Simulation summary

- intermetallic AlZr3 in P63/mmc, no. 194: r2SCAN meta-GGA ρ 5.921 g/cc, average distance from each atom to its closest neighbor 3.015 Å, unit cell dimension a 6.203 Å, c 5.062 Å, average distance from the Al site to its 12 nearest neighbors 3.084 Å [expt.: AlZr3 (Pm-3m): density 5.971 g/cm³ (X-ray density)]
- AlGa4N4P in Cm, no. 8: DFT (PBEsol) highest zone-center phonon frequency of the computed cell 683.3 cm-1, enthalpy of mixing ΔH_mix from the Imm2 end members Al5N4P and Ga5N4P -20.72 meV per atom
- intermetallic Cu3Al in P63/mmc, no. 194: r2SCAN meta-GGA ρab (phonon-limited, 300 K) 5.041 μΩ-cm, phonon contribution to the c-axis resistivity at 300 K 3.357 μΩ-cm, electron-phonon coupling strength λ 0.270, mean free path le of conduction electrons at 300 K 19.90 nm
- InGaSb in P63/mmc: r2SCAN meta-GGA ρ 6.954 g/cc, average distance from each atom to its closest neighbor 3.044 Å, unit cell dimension a 5.147 Å, c 6.377 Å, average distance between In and its 11 nearest neighbours 3.339 Å, average distance between Ga and its 11 nearest neighbours 3.229 Å
- LaCdSi (lanthanum cadmium silicide) in Cmcm, no. 63: r2SCAN+rVV10 calculated bandgap 0.00 eV
- intermetallic Ba2Pd3 in Immm, no. 71: MACE-MPA-0 (machine-learned potential) B0 48 GPa
- ilmenite-type MgGeO3 in R-3, no. 148: HSE06 hybrid DFT calculated bandgap 5.92 eV [expt.: MgGeO3 (Pbca): optical gap 5.68 eV (polycrystal, 295 K, diffuse reflectance)]
- intermetallic TaAgCu4 in F-43m, no. 216: EAM (force field) cell volume per atom 13.6 Å3/atom